DFT results

crystal & space group & system & theory & remark & result & measured \\
\hline
Ge4Sn2SeTe5 & P3m1, no. 156 & - & HSE & - & CBM effective mass 0.25 m0 & - \\
C4N5S3 & P-1, no. 2 & at p = 2 GPa & rVV10 & - & V/N 12.5 Å3/atom & C4N5S3 (P-1) at ambient pressure: volume = 14.26 Å³/atom (293 K, diffraction) \\
Li2Ba2SbBi & P-6m2, no. 187 & - & PET-MAD-S 1.6 (machine-learned potential) & - & formation energy -1.09 eV/atom & - \\
Sc2CoO & R-3m, no. 166 & -2% uniaxial strain parallel to [0001] & GGA-PBEsol & - & V/N 13.1 Å3/atom & - \\
Nb13CuO33 & C2/m, no. 12 & +1.5% biaxial strain parallel to (100) & PET-MAD-S 1.6 (machine-learned potential) & - & V/N 14.4 Å3/atom & unstrained Nb13CuO33 (C2/m): volume = 14.04 Å³/atom (294 K, diffraction) \\
fergusonite NbLaO4 & C2/c, no. 15 & - & r²SCAN & doubtful: the cell's symmetry or starting geometry may have kept it from a lower structure & CBM effective mass 2.41 m0 & - \\
TlLiTe2 & I-42d, no. 122 & - & GGA-PBEsol & - & formation energy -0.40 eV/atom & - \\
Co2Pt5Ru3Si5 & R3m & - & PET-OMat-S (machine-learned potential) & - & V/N 15.7 Å3/atom & - \\
CoFe3AlZr & R3m, no. 160 & - & GGA-PBEsol & not the ground state & D(E) averaged from about 0.4 eV below to about 0.4 eV above EF 1.093 states/eV per atom; largest atomic spin magnetic moment 1.449 μ_B & - \\
NiZrSi2 & Cmcm, no. 63 & - & r²SCAN & - & formation energy -0.77 eV/atom & - \\
CH4N2Se & Pmc21 & - & r²SCAN+D3(BJ)-ATM+SOC & doubtful & direction-averaged hole mass mh (harmonic mean) 1.184 m0 & - \\
TiTeSe4O12 & P-1 & - & r²SCAN & - & calculated smallest direct gap 2.167 eV & - \\